Calculated properties

HSE06 gives NaMgRbTe2 [I-4m2] a volume of 35.4 Å³ per atom.
As measured, CrSr2O4 (Pna21) has a volume of 14.80 Å³/atom (diffraction). GGA-PBEsol gives alpha-CrSr2O4 [I4/mmm] a volume of 12.7 Å³ per atom.
PET-OMAD-S (machine-learned potential) predicts that LiCa [Pm-3m] has a volume of 30.5 Å³ per atom.
MS2 predicts that IrTa2 [I4/mmm] has a volume of 16.5 Å³ per atom.
Measurements on TaSi2 (P6422) find a volume of 14.47 Å³/atom (diffraction). MACE-MPA-0 (machine-learned potential) gives C40 TaSi2 [P6422] a volume of 14.5 Å³ per atom.
MACE-MPA-0 (machine-learned potential) predicts that SnFeNa2Se4 [I-4] (remark: not the ground state) has a volume of 28.8 Å³ per atom.
rev-vdW-DF2 gives Co2S [Cmcm] (at 6 GPa) a volume of 12.7 Å³ per atom.
rev-vdW-DF2 predicts that SiBiTe3 [R-3] has a volume of 33.3 Å³ per atom.
r²SCAN gives GaFe2C [P-6m2] (-3% biaxial strain in the (10-10) plane) a volume of 10.2 Å³ per atom.
GGA-PBEsol gives TiMo3N4 [P2/m] (+3% biaxial strain in the (001) plane) a volume of 10.1 Å³ per atom.
PET-OMat-S (machine-learned potential) predicts that VHfSb [I4/mmm] (+0.5% biaxial strain in the (110) plane) has a volume of 19.4 Å³ per atom.
r²SCAN gives CdAg2GeSe3Te [Cm] a volume of 27.8 Å³ per atom.
HISS predicts that SnCr2C [R3m] (remark: doubtful) has a volume of 15.0 Å³ per atom.
PET-OMat-S (machine-learned potential) predicts that YLaO3 [R-3] (at 9 GPa) has a volume of 15.1 Å³ per atom.
Experiment gives unstrained PdSe2 (Pbca) a volume of 21.20 Å³/atom (diffraction). GGA-PBEsol gives 1T-PdSe2 (-1.2% uniaxial strain along [0001]) a volume of 19.1 Å³ per atom.
r²SCAN+SOC gives Pb2Rh3Ba [P6/mmm] a volume of 22.2 Å³ per atom.